Crystal & Space group & Method & Result & measured \\
\hline
antifluorite magnesium germanide & Fm-3m, #225 & HSEsol & static dielectric constant 20.3 & static permittivity 21.7 \\
C15 Ir$_{2}$Gd & - & r2SCAN0 & spin moment of Gd 7.18 μB & - \\
cubic perovskite cesium lead chloride & - & BLYP & formation energy -1.62 eV per atom & - \\
CuAu-type IrNb & - & rev-vdW-DF2 & isotropic shear modulus 110 GPa; isotropic Young's modulus 291 GPa; isotropic Poisson's ratio 0.321; elastic constant C11 452 GPa; elastic constant C12 142 GPa; elastic constant C13 199 GPa & Young's modulus 268 GPa (L1_0) \\
α-nickel(II) sulfide & P6$_{3}$/mmc, #194 & rev-vdW-DF2 & net magnetic moment 0.00 μB per atom & - \\
rocksalt barium selenide & - & revPBE & volume 38.0 Å³ per atom & volume 35.94 Å³/atom (diffraction) \\
FeK$_{2}$Ge$_{3}$Se$_{8}$ & P2$_{1}$, #4 & GGA-PBEsol & formation energy -0.49 eV per atom & - \\
Magnéli phase V5O9 & P-1 & LAK & spin moment of V 1.42 μB & - \\
AgY & Pm-3m, #221 & r2SCANh & lattice constant a 3.629 Å & a = 3.61 Å (diffraction) \\
gold(III) chloride & P2$_{1}$/c, #14 & HSE06, corrected for spin-orbit coupling & theoretical band gap 2.78 eV & - \\
tantalum & Im-3m, #229 & vdW-DF2 & bulk modulus 182 GPa & bulk modulus 200 GPa (bcc) \\
antifluorite potassium sulfide & - & SCAN & formation energy -1.28 eV per atom & formation enthalpy -376.6 kJ/mol (298 K, review of thermochemical data) \\